First-principles data

indium monosulfide (space group Pnnm), point defect Pb<sub>In</sub>, 1 of 16 replaced by rev-vdW-DF2 => calculated maximum gap around the Fermi energy 0.467 eV, calculated energy of the lowest unoccupied state relative to the highest occupied state 0.000 eV; vs lab value: undoped InS (orthorhombic, Pnnm): band gap 2.11 eV (single crystal, 10 K, optical absorption)
Cu<sub>3</sub>NbS<sub>2</sub>Te<sub>2</sub> (space group Cmm2), point defect Bi<sub>Te</sub>, 1 of 8 replaced by DFT-HSE06 => calculated maximum gap around the Fermi energy 1.276 eV, calculated energy of the lowest unoccupied state relative to the highest occupied state 0.000 eV
r-BN (space group R3m) by rVV10 => calculated maximum gap around the Fermi energy 4.080 eV, calculated energy of the lowest unoccupied state relative to the highest occupied state 4.080 eV; vs lab value: optical gap 5.95 eV (3-layer polytype, 8 K, micro-photoluminescence)
zinc diarsenide (space group I4<sub>1</sub>22), neutral point defect As<sub>i</sub>, supercell of 24 atoms by mTASK => calculated maximum gap around the Fermi energy 0.667 eV, calculated energy of the lowest unoccupied state relative to the highest occupied state 0.000 eV; vs lab value: undoped ZnAs2 (P21/c): band gap 0.92 eV